Compound, Symmetry, Case, measured, Theory, Remark, Result
CuSeS, Pca21, +3% biaxial strain in the (001) plane, "unstrained CuSeS (phase not stated): band gap = 0 eV (a metal, no gap)", MS2, -, theoretical bandgap 0.0 eV
half-Heusler zirconium nickel tin, "F-43m, No. 216", -, -, GGA-PBEsol, -, lowest zone-centre optic mode frequency (negative when imaginary) 198.9 cm⁻¹
Th2Sn3Bi3, R-3m, -1.5% uniaxial strain along [0001], -, GGA-PBEsol, -, V/N 27 Å^3/atom
MgZnSe2, P3m1, +0.8% biaxial strain in the (0001) plane, -, PET-OMAD-S+D3(BJ) (machine-learned potential), -, E_strain 0.885 meV/atom; ⟨σ_∥⟩ (tension positive) 0.747 GPa
CoMg2, "P-3m1, No. 164", -, -, EAM (force field), -, bulk modulus B_0 62 GPa
CrZn3As2Cl2, "Cmm2, No. 35", shear strain of +6.75% between the [010] and [001] directions, -, GGA-PBEsol, -, average nearest-neighbor distance 2.426 angstrom; minimum distance from Cr to its nearest neighbors 2.438 angstrom; maximum distance from Cr to its first-shell neighbors 2.824 angstrom
Cu2InGaO4, P-3m1, +1.5% uniaxial strain along [0001], -, MACE-MPA-0+D3(BJ) (machine-learned potential), without LO-TO splitting, highest Γ-point phonon frequency 653 cm⁻¹
CuGaSSe, "Cc, No. 9", -, -, GGA-PBE, -, hole effective mass m_h* harmonically averaged over directions 0.252 m_e
RuCoSnAl, "P4mm, No. 99", -, -, GGA-PBE, -, ρ 8.799 g/cm3; average nearest-neighbor distance 2.625 angstrom; cell length a 3.100 angstrom; unit cell dimension c 6.004 angstrom; average distance from the Sn site to its 14 nearest neighbors 2.858 angstrom
fcc indium, -, -, -, SCAN, -, density of states within about 0.2 eV of the Fermi energy 0.399 states/eV per atom; mean Fermi speed 15.92 10⁵ m/s
tin(IV) selenide, -, "two-dimensional crystal, both in-plane lattice constants changed by -1.2%", -, DFT-LDA, without LO-TO splitting, highest Γ-point phonon frequency 269 cm⁻¹
Au3Ag2Sn, "C2/m, No. 12", -, -, PET-OMat-S (machine-learned potential), without LO-TO splitting, highest Γ-point phonon frequency 143 cm⁻¹
cubic potassium manganese trifluoride, -, -, "volume = 14.66 Å³/atom (190 K, diffraction)", DFT-LDA, not the ground state, V/N 14 Å^3/atom
C2Si, "P3m1, No. 156", -, -, GFN1-xTB (tight binding), -, bulk modulus B_0 254 GPa
CuAsBr4, C2/m, -, -, PBE+D3(BJ), -, V/N 26 Å^3/atom
SiGe, "Imm2, No. 44", -, -, DFT-LDA, -, bulk modulus B_0 85 GPa
CdZnGeO4, Imma, -, -, GGA-PBEsol, -, hole effective mass m_h* harmonically averaged over directions 1.076 m_e
TaNbC2, "P-6m2, No. 187", -, -, GGA-PBEsol, -, V/N 13 Å^3/atom
SnSiO4, Pc, +1.5% biaxial strain in the (001) plane, -, HSE06@PBE, -, theoretical bandgap 5.0 eV
BaSrZr2O6, "P4/mmm, No. 123", ε_biax = -2% in the (001) plane, -, PET-OMAD-S (machine-learned potential), -, V/N 14 Å^3/atom
Cu3Se2, P-421m, +2% biaxial strain in the (001) plane, -, r²SCAN+D3(BJ)-ATM, -, density of states within about 0.2 eV of the Fermi energy 0.835 states/eV per atom
HgZn3S2Se2, "P3m1, No. 156", -, -, HSE, -, theoretical bandgap 1.8 eV
Ga2PAs, P-4m2, +0.75% shear strain between [110] and [001], "unstrained Ga2PAs (alloy, F-43m): band gap = 2.0 eV (300 K)", GGA-PBE, -, theoretical bandgap 0.8 eV
Li2TaNbO6, "R-3, No. 148", "+3% biaxial strain parallel to (0001), zero out-of-plane strain", -, GGA-PBE, -, lowest zone-centre optic mode frequency (negative when imaginary) -150.9 cm⁻¹
MgZnO2, "P3m1, No. 156", uniaxially strained by -2% along [0001], "MgZnO2 (alloy, P63mc): band gap = 4.5 eV (film)", GLLB-SC, -, theoretical bandgap 4.0 eV
In6P5Sb, Cm, +1% uniaxial strain along [100], -, GGA-PBEsol, -, E_strain 0.472 meV/atom; uniaxial stress σ (positive in tension) 0.570 GPa
NaTaSO2, "P4/mmm, No. 123", ε_biax = -2% in the (110) plane, -, DFT-LDA, -, cell length a 3.886 angstrom; unit cell dimension c 4.815 angstrom; ρ 6.123 g/cm3; average nearest-neighbor distance 2.188 angstrom; minimum distance from Na to its nearest neighbors 2.701 angstrom; maximum distance from Na to its first-shell neighbors 2.794 angstrom
scheelite-type potassium pertechnetate, "I41/a, No. 88", -, -, r²SCAN, -, lowest zone-centre optic mode frequency (negative when imaginary) 68.60 cm⁻¹
Si5C3, "P-43m, No. 215", ε_biax = -1.5% in the (001) plane, -, GGA-PBE, -, E_strain 5.869 meV/atom; ⟨σ_∥⟩ (tension positive) -4.740 GPa
SnGe3, "P-3m1, No. 164", -, -, GGA-PBEsol, -, V/N 26 Å^3/atom
WZ indium(III) phosphide, -, -, InP (F-43m): volume = 25.41 Å³/atom (diffraction), BLYP+D3, -, V/N 27 Å^3/atom
MoSSe, "P-6m2, No. 187", uniaxially strained by +1% along [0001], "MoSSe (P3m1): optical gap = 1.78 eV (film, 1 layer, 0 K, photoluminescence of the neutral exciton)", GW (G0W0 from PBE), -, theoretical bandgap 1.1 eV